compound, symmetry, system, theory, remark, result, experiment
ordered AlP₀.₆As₀.₄, "C2, #5", "(1 0 0)-oriented surface, d_slab = 13.2 Å", HLE17, -, calculated minimum direct band gap 1.205 eV, -
SrAu2ZnSn, I-4m2, -, DFT-PBEsol, -, formation energy per atom -0.52 eV atom⁻¹, -
Ta₅Co, "C2/m, #12", -, DFT-PBEsol, -, Debye characteristic temperature from elastic data 286.0 K, -
Mg₄RhAu₂Ag, "R3̄m, #166", -, DFT-PBEsol, -, "near-Fermi-level density of states (DOS, window half-width ≈ 0.4 eV) 0.329 states/eV per atom", -
CrCuAl, "P4/nmm, #129", "(0 0 1)-oriented surface, d_slab = 8.4 Å", DFT-r2SCAN, -, "near-Fermi-level density of states (DOS, window half-width ≈ 0.2 eV) 0.549 states/eV per atom", -
RuB, Immm, "(010) surface, 4.9 Å film", DFT-PBEsol, -, "near-Fermi-level density of states (DOS, window half-width ≈ 0.2 eV) 0.715 states/eV per atom", -
CsRb2YI6, R3, "Te substituting for I (site 1 of 2), 1 in 18", AM05, doubtful: it includes the strain energy of another functional's geometry, substitution energy 2.25 eV, -
HfZr₄Ag, "P4/mmm, #123", -, DFT-PBEsol, -, incompressibility 105 GPa, -
Na₂CdBr₂Cl₂, "Cmmm, #65", -, SCAN+rVV10, doubtful, hole conductivity effective mass (directional harmonic mean) 1.108 m_e, -
Li₄BaAs₂, "R3̄m, #166", -, GW (G0W0@PBEsol), -, calculated minimum direct band gap 1.735 eV, -
CuSO4, -, "Cl substituting for O (1-fold site) in a sheet, 1 in 16", r2SCAN+D3(BJ)-ATM, not the ground state, total magnetic moment per cell 3 Bohr magnetons; largest local spin magnetic moment μ_spin 0.604 Bohr magnetons, -
Mn₆ZnGeN₂, "P4/mmm, #123", -, DFT-HSE06, -, largest local spin magnetic moment μ_spin 3.554 Bohr magnetons, -
LaYAgCu, "F4̄3m, #216", -, DFT-PBEsol, -, c44 24.06 GPa; ν_H 0.356; polycrystalline longitudinal sound velocity 3.676 km/s; S-wave velocity of the polycrystalline material 1.737 km/s; Debye characteristic temperature from elastic data 203.5 K, -
ScZrCoGe₂, "C2/m, #12", -, DFT-PBEsol, -, "near-Fermi-level density of states (DOS, window half-width ≈ 0.4 eV) 0.617 states/eV per atom", -
Ga₅Al₂As₅Sb₂, "P1, #1", "neutral arsenic interstitial (Asᵢ), periodic cell with 28 atoms", DFT-HSE06, -, calculated widest DOS gap near the Fermi level E_F 0.759 eV; calculated HOMO-LUMO gap 0.000 eV, -
Mn₂HfWO₈, "Cmmm, #65", "(0 1 0)-oriented surface, d_slab = 3.5 Å", DFT-r2SCAN, not the ground state, ionization potential 7.38 eV, -
Ti₄Ir₂Co, "R3̄m, #166", "(0001)-oriented surface, d_slab = 13.8 Å", vdW-DF2, -, work function Φ 2.70 eV, -
ordered GeSe₀.₅Te₀.₅, "Cm, #8", "(0 1 0)-oriented surface, d_slab = 6.1 Å", LAK, -, calculated minimum direct band gap 1.025 eV, -
Sr₂La₂CoTe₂O₁₂, "R3̄, #148", -, LDA+U, -, net spin moment 0.16 Bohr magnetons per atom, -
Zn₂CdO₃, "Cmc2₁, #36", -, CHGNet 0.3.0 (machine-learned potential), -, V/N 13.8 Å^3/atom, -
ordered PbSnSTe₀.₂₅Se₀.₇₅, "Cm, #8", -, PET-OMat-S (machine-learned potential), "doubtful: the cells may differ in a second way, such as a distortion that only some of them made, so their differences needn't come from the stated change", V/N 28.3 Å^3/atom, -
Ti6MoCo5, Cmmm, -, MACE-MPA-0 (machine-learned potential), -, lowest optical phonon frequency at Γ (imaginary shown as negative) 121.7 cm-1, -
Sr2Pd3, Cmce, "(110) surface, 7.2 Å film", DFT-PBEsol, -, work function Φ 3.26 eV, -
Ba₄Ga₃Ge, "Pmm2, #25", "neutral barium vacancy (V_Ba) (next to 8 Ba, 5 Ga and 2 Ge), 32-atom simulation cell, with respect to the elemental phases", r2SCAN+D3(BJ), -, formation energy E_f 2.14 eV, -
CoPt₃Cu₈Al₂, "Pm, #6", -, DFT-HSE06, doubtful, V/N 13.4 Å^3/atom, -
Sc₆AlSn, "P4/mmm, #123", "neutral aluminum on the tin site (Al_Sn), periodic cell with 32 atoms", r2SCAN+SOC, -, "near-Fermi-level density of states (DOS, window half-width ≈ 0.4 eV) 1.389 states/eV per atom", -
In₆GaP₆Sb, "Cm, #8", -, SCAN0, "doubtful: the run may have ended in a false, metastable or unconverged electronic or spin state", calculated widest DOS gap near the Fermi level E_F 0.946 eV; calculated HOMO-LUMO gap 0.946 eV, -
CrCo₄, "C2/m, #12", "neutral hydrogen in an interstitial position (Hᵢ), 30-atom host supercell, Co-rich regime", r2SCAN+rVV10, doubtful: it includes the strain energy of another functional's geometry, formation energy E_f 0.02 eV, -
HgGaTeI, -, free-standing 2D crystal, r2SCAN+rVV10, doubtful, EA 3.83 eV, -
HfPd₁₄Ag, "P4/mmm, #123", "neutral hafnium on the palladium site (Hf_Pd) (site 2 of 5), periodic cell with 32 atoms", r2SCAN+SOC, doubtful, "near-Fermi-level density of states (DOS, window half-width ≈ 0.4 eV) 0.867 states/eV per atom", -
MgAc₂O₄, "I4/mmm, #139", "neutral oxygen vacancy (V_O) (next to 2 Mg), 35-atom simulation cell, with respect to the elemental phases", MS2, doubtful: it includes the strain energy of another functional's geometry, formation energy E_f 6.29 eV, -
B20 OsSi, -, -, SevenNet-0 (machine-learned potential), -, V/N 13.8 Å^3/atom, volume 13.22 Å³/atom (diffraction)